Simulation summary

| crystal | symmetry | case | method | remark | result | measured |
|---|---|---|---|---|---|---|
| Al3GaN4 | Pm-3m | Mg substituting for Ga, 1 in 4 | PBE | doubtful: it includes the strain energy of another functional's geometry | substitutional energy -0.51 eV | - |
| 2H-tantalum disulphide | - | nanosheet, 1-layer | PBE+D3(BJ) | - | energy of cleavage 0.56 J/m^2 | - |
| Sc2O3 | P-3m1 | (0001) surface, 16.6 Å film | PBE | - | ionization potential 6.87 eV | - |
| dilithium iron tetrachloride (Li2FeCl4) | Cmmm | neutral Li vacancy, 28-atom host supercell, chemical potentials taken from the elemental phases | PBE | doubtful: it includes the strain energy of another functional's geometry | defect formation energy 2.05 eV | - |
| ordered In0.5Ga0.5Se | R3m | nanosheet, 4-layer | optB88-vdW | - | m_h* (harmonic average over directions) 1.298 m_0 | - |
| ordered Zr0.5Ti0.5Te2 | - | nanosheet | PBE | - | D(E) averaged from about 0.4 eV below to about 0.4 eV above E_F 0.400 states/eV per atom | - |
| wurtzite CdS | P63mc | - | LAK | - | calculated smallest valence-to-conduction band gap at the same k-point 1.964 eV | band gap 2.44 eV (hexagonal (wurtzite), powder, UV-Vis diffuse reflectance) |
| ZrN | P63/mmc | - | PBE | - | D(E) averaged from about 0.4 eV below to about 0.4 eV above E_F 0.271 states/eV per atom | - |
| 4H-zinc monosulfide | - | In on the Zn site (site 1 of 2), with 6.25% indium | PBE | doubtful: the moment doesn't fit the electron count, so bands are partly filled on this k-mesh | total magnetic moment per cell 0.667 μB; largest local magnetic moment (spin contribution) 0.336 μB | - |
| FeCoNi | P3m1 | - | PET-OMat-S (machine-learned potential) | - | lowest q = 0 optical phonon frequency ν_opt (minus sign if imaginary) 134.9 cm-1 | - |
| B1 titanium(IV) carbide | - | - | MACE-MPA-0 (machine-learned potential) | - | incompressibility 275 GPa | bulk modulus 242 GPa (cubic, polycrystal, 293 K) |
| Ni3In2Bi2 | C2/m | - | LDA | - | D(E) averaged from about 0.2 eV below to about 0.2 eV above E_F 0.517 states/eV per atom | - |
| TaSiAs | P4/nmm | Hf on the Ta site, 1-in-8 replacement | LDA | - | D(E) averaged from about 0.4 eV below to about 0.4 eV above E_F 0.251 states/eV per atom | - |
| TaMoSe4 | - | sheet | revPBE | - | vacuum work function 5.31 eV | - |
| NbPS(001) surface | Immm | thickness t = 17.8 Å | PBE | - | surface formation energy 1.25 J/m^2 | - |
| Mo2CoS4(100) surface | C2/m | thickness t = 11.3 Å | PBE | - | D(E) averaged from about 0.2 eV below to about 0.2 eV above E_F 0.613 states/eV per atom | - |
| WTi7N8 | P-3m1 | neutral interstitial O atom, 32-atom host supercell, chemical potentials taken from the elemental phases | PBEsol | - | defect formation energy 1.35 eV | - |
| W2C | P-31m | - | rSCAN | - | D(E) averaged from about 0.4 eV below to about 0.4 eV above E_F 0.539 states/eV per atom | - |
| KTiSe2(11-20) surface | R3m | thickness t = 3.7 Å | PBE | - | EA 3.17 eV | - |
| Ba3SrF4Cl4 | I4mm | - | PBE | - | D_calc 4.260 g/cm³; average distance from each atom to its closest neighbor 2.793 Å; a-axis lattice constant 6.200 Å; lattice parameter c 14.55 Å; average distance d_avg from Ba to the 4 nearest atoms 2.688 Å; average distance d_avg from Sr to the 4 nearest atoms 2.510 Å | - |
| TiCoSi(001) surface | Pnma | thickness t = 10.2 Å | r²SCAN | - | vacuum work function 3.75 eV | - |
| TiPt2NiSi4 | Pm | Al on the Si site (site 3 of 4), with 6.25% aluminum | PBE | - | a-axis lattice constant 5.487 Å; unit-cell edge length b 3.538 Å; lattice parameter c 6.122 Å; mean dopant–neighbour distance over the 8 closest atoms 2.593 Å; volume change per atom 0.424 % | - |
| InGaN2 | Cm | - | GFN1-xTB (tight binding) | - | Θ_D (elastic) 342.5 K | - |
| C49 hafnium digermanide(001) surface | - | thickness t = 9.4 Å | PBE | - | D(E) averaged from about 0.2 eV below to about 0.2 eV above E_F 0.345 states/eV per atom | - |